Calculated properties

crystal & symmetry & system & observed & method & remark & result \\
\hline
tetragonal La$_{2}$Cu$_{2}$Ag & #127 & - & - & PBE & doubtful & electronic density of states near the Fermi level (within about 0.2 eV) 0.707 states/eV per atom \\
orthorhombic Ag$_{3}$AuCu$_{2}$Sn$_{2}$ & #38 & -2.25% biaxial strain in the (001) plane & - & PBE+D3(BJ) & - & calculated VBM–CBM gap 0.0 eV \\
Ga2AlN3 & P3m1 & - & - & PBE & - & reciprocal of the direction-averaged inverse hole effective mass 0.588 m0 \\
rhombohedral As$_{2}$SeTe$_{2}$ & #166 & - & - & PBE+D3(BJ) & without LO-TO splitting & highest phonon wavenumber at q = 0 (without LO–TO splitting) 219 1/cm \\
hexagonal tungsten disulfide & #194 & +2.4% biaxial strain in the (0001) plane, other dimensions held & unstrained WS2 (P63/mmc): band gap = 1.49 eV (scanning tunnelling spectroscopy) & GW (G0W0 from LDA) & - & calculated VBM–CBM gap 1.3 eV \\
rhombohedral Au$_{2}$Bi$_{2}$PNCl$_{2}$ & #160 & at 1.5 GPa & - & rVV10 & - & electronic density of states near the Fermi level (within about 0.2 eV) 0.316 states/eV per atom \\
AgCuAu2Sn2 & Immm & - & - & PBE & - & lattice parameter a 4.048 Å; b 4.282 Å; cell length c 13.78 Å; density ρ 11.17 g/cc; ⟨d$_{NN}$⟩ 2.780 Å; min. Sn–1NN distance 2.781 Å \\
orthorhombic tantalum pentoxide & #65 & +1.5% biaxial strain in the (001) plane & unstrained Ta2O5 (Pmmm): volume = 12.73 Å³/atom (diffraction) & PBE & - & atomic volume 15 Å^3/atom \\
tetragonal AuTlTe$_{2}$ & #119 & -0.75% biaxial strain in the (001) plane & - & r²SCAN & - & atomic volume 30 Å^3/atom \\
Cl$_{2}$HNaZn & No. 47 & pressurized to 5 GPa & - & PBEsol & - & atomic volume 15 Å^3/atom \\
Ta$_{3}$AlC$_{2}$ MAX phase & - & +2% uniaxial strain along [1-100] & unstrained Ta3AlC2 (P63/mmc): volume = 13.18 Å³/atom (293 K, diffraction) & PBE & - & atomic volume 14 Å^3/atom \\
NiCoSeTe & - & nanosheet & - & PW91 & - & net magnetic moment μ 0.5 Bohr magnetons per atom \\
orthorhombic Na$_{6}$Cl$_{5}$Br & #65 & - & - & PBE & doubtful & reciprocal of the direction-averaged inverse hole effective mass 1.362 m0 \\
tetragonal YBiO$_{4}$ & #141 & - & - & PBE & doubtful & reciprocal of the direction-averaged inverse hole effective mass 2.040 m0 \\
tetragonal NaCuS & #129 & - & - & r²SCAN & - & elastic tensor component C$_{33}$ 88.46 GPa; elastic tensor component C$_{44}$ 29.14 GPa; polycrystalline Poisson's ratio ν (Hill average) 0.276; polycrystalline longitudinal sound velocity 4.884 km/s; transverse wave speed c$_{T}$ in a polycrystalline solid 2.715 km/s; θ$_{D}$ from the mean sound velocity 352.2 K \\
hexagonal zirconium nitride & #194 & -1.5% biaxial strain in the (11-20) plane, other dimensions held & - & r²SCAN & - & lowest zone-center optical phonon frequency (negative if imaginary) 189.0 1/cm \\
rhombohedral Au$_{3}$PS$_{3}$ & #161 & - & - & AM05 & - & reciprocal of the direction-averaged inverse hole effective mass 1.157 m0 \\
tetragonal Cs$_{2}$PbMgBr$_{6}$ & #123 & - & - & PBE & doubtful & effective mass of electrons 0.41 m0 \\
orthorhombic NbW$_{2}$MoSe$_{8}$ & #25 & -2% uniaxial strain along [001] & - & PBE & doubtful: the average over energy may be far from the value at the Fermi level itself, and can even change the other way & electronic density of states near the Fermi level (within about 0.4 eV) 0.274 states/eV per atom \\
MgZnO2 & P4/mmm & -2.25% biaxial strain in the (100) plane & MgZnO2 (alloy, P63mc): band gap = 4.5 eV (film) & HSE06@PBE & - & calculated E$_{g}$ (direct) 4.332 eV \\
zincblende zinc selenide & #216 & - & formation enthalpy = -163 kJ/mol (298 K) & PBEsol & - & heat of formation -0.6 eV atom⁻¹ \\
In5GaBi6 & P-4m2 & +1.5% biaxial strain in the (100) plane & - & PBE & doubtful & electronic density of states near the Fermi level (within about 0.4 eV) 0.271 states/eV per atom \\
tetragonal zirconium germanate & #119 & +3% biaxial strain in the (110) plane & unstrained ZrGeO4 (I41/a): volume = 10.41 Å³/atom (diffraction) & LDA & - & atomic volume 12 Å^3/atom \\
Pt2Cu3Al5 & P4/mmm & +1.5% biaxial strain in the (001) plane & - & EAM (force field) & doubtful: it relaxed to a cell whose proportions differ from the given one's by over 8% & atomic volume 15 Å^3/atom \\